Calculations on MnFe3Au2C2 (Pm) with GGA-PBEsol yield a net magnetic moment of 0.93 μB per atom.
With v2-sregTM, we obtain for IrRh3 (P-6m2) a density of states within about 0.2 eV of the Fermi level of 1.540 states/eV per atom and a mean Fermi velocity of 3.969 10⁵ m/s.
With TASK, we obtain for AlCdPSe (R3m) a hole mass (harmonic mean over directions) of 0.404 m_e.
Calculations on GeHfNi (Pnma) with r²SCAN yield a density of 11.38 g/cm³, a mean distance to the nearest neighbour of 2.502 Å, a lattice constant a of 6.482 Å, a lattice constant b of 3.844 Å, a lattice constant c of 7.260 Å and a mean distance from the Hf site to its 11 nearest neighbours of 2.853 Å. Experiment gives it a = 6.5, b = 3.81, c = 7.29 Å (quoted from experiment, on the paper's own axes).
With PET-OMat-S (machine-learned potential), we obtain for CuPd2Ta (I4/mmm) a lowest optical phonon at the zone centre (negative if imaginary) of 136.6 cm⁻¹.
Calculations on CsGa2O4Rb (I-4) with GGA-PBEsol yield a volume of 16.8 Å³ per atom.
With GGA-PBEsol, we obtain for Nb2Ru (I4/mmm) an elastic constant C13 of 162.8 GPa, an elastic constant C33 of 347.7 GPa, an elastic constant C44 of 72.01 GPa, a Drude plasma energy (mean over directions) of 5.807 eV, a Drude plasma energy (in the basal plane) of 6.051 eV and a Drude plasma energy (along c) of 5.283 eV.
With PET-MAD-S 1.6+D3(BJ) (machine-learned potential), we obtain for Au2HgS2Se2Si (Fmm2) (remark: without LO-TO splitting) a highest zone-center phonon frequency of 459 cm⁻¹.